[DFT-PBE] MnCo2 (space group P-3m1), (0001) surface plane, 17.8 Å thick layer (remark: doubtful: it includes the strain energy of another functional's geometry): surface energy = 2.19 J/m2
[DFT (LDA)] InGaSeTe (space group P3m1), free-standing 2D crystal, N = 3 layers: cleavage energy = 0.29 J/m2
[DFT (LDA)] Ga3AsSb2 (space group P3m1), neutral arsenic antisite on the antimony site (site 1 of 2), +3% biaxial strain in the (0001) plane (cubic {111}), 24-atom supercell, referenced to the pure elements: defect formation energy = -0.15 eV
[DFT-PBEsol] ordered CuS0.5Se0.5 (space group P3m1): density of states within about 0.4 eV of the Fermi level = 0.324 states/eV per atom
[DFT-PBEsol] WC-type VN, (11-20) surface plane, 5.5 Å thick layer: work function = 4.14 eV; vs measured: VN (Fm-3m): work function = 3.56 eV
[TPSS] PdAuPb4 (space group I422): density of states within about 0.4 eV of the Fermi level = 0.453 states/eV per atom
[rev-vdW-DF2] CaSnF2I2 (space group P4mm), free-standing 2D crystal, N = 2 layers: mean distance to the nearest neighbour = 2.708 Å, height between the outermost atoms = 15.10 Å, mean spacing of the layers = 9.090 Å
[PBEsol+D3] MgZnSi2N4 (space group Pc), neutral missing nitrogen atom (site 4 of 4), supercell of 32 atoms: net spin moment of the cell = 1 μB, largest spin moment on one atom = 0.160 μB
[LAK] 3R-MoS2, free-standing 2D crystal, N = 3 layers: hole mass (harmonic mean over directions) = 0.814 m_e
[DFT-PBE] ZrCuSiAs (space group P4/nmm), hafnium replacing zirconium, dopant: Hf, 25%: density of states within about 0.4 eV of the Fermi level = 0.209 states/eV per atom
[MACE-MPA-0+D3(BJ) (machine-learned potential)] Ba2SrSi6N2O12 (space group P3): transverse speed of sound in a polycrystal = 3.271 km/s, elastic Debye temperature = 454.0 K
[DFT-PBEsol] MnFeCo (space group I4mm), (100) surface plane, 4.2 Å thick layer (remark: doubtful): spin polarisation near the Fermi level = -35.36 %, largest spin moment on one atom = 3.598 μB
[optB88-vdW] B2NP (space group P3m1), (11-20) surface plane, 7.2 Å thick layer: ionization energy = 5.17 eV
[DFT-PBEsol] CsCl-type ScRu, (110) surface plane, 18.2 Å thick layer: work function = 3.73 eV
[PBEsol+D3(BJ)] ordered InSe0.5S0.5 (space group Cm), free-standing 2D crystal, N = 2 layers: theoretical smallest direct gap = 1.895 eV
[PET-OMAD-S+D3(BJ) (machine-learned potential)] InSbSeTe2 (space group R3m), free-standing 2D crystal, N = 2 layers: cleavage energy = 0.76 J/m2
[B3LYP] Al3PAs2 (space group I-4m2), neutral missing aluminum atom (next to 4 As), supercell of 30 atoms: theoretical widest gap near the Fermi level = 1.320 eV, theoretical gap between filled and empty levels = 0.931 eV, net spin moment of the cell = 2.998 μB, largest spin moment on one atom = 0.288 μB
[PET-OMat-S (machine-learned potential)] phenacite-type Ge3N4, boron replacing germanium, 1 in every 12 substituted: substitution energy = 0.32 eV
[optB88-vdW] rutile-type RuO2: energy of formation = -1.37 eV/atom; vs measured: formation enthalpy = -305 kJ/mol
[DFT-PBE] PbGe (space group P3m1), silver replacing lead (site 1 of 3), 1 in every 12 substituted: density of states within about 0.4 eV of the Fermi level = 0.410 states/eV per atom
[HSE06@PBE] 2H-SiC (space group P63mc), (10-10) surface, 8.0 Å film, hydrogen-capped: theoretical band gap = 3.99 eV; vs measured: bulk SiC (2H, P63mc): band gap = 3.3 eV (298 K, indirect, approximate)
[DFT (LDA)] Pt (space group Fm-3m): volume = 14.7 Å³/atom; vs measured: volume = 15.08 Å³/atom (diffraction)
[WC] InGa3C3 (space group P-6m2), (11-20) surface plane, 3.4 Å thick layer: theoretical smallest direct gap = 0.689 eV
[DFT-PBE] cubic CsI: volume = 50.9 Å³/atom; vs measured: volume = 47.62 Å³/atom (diffraction)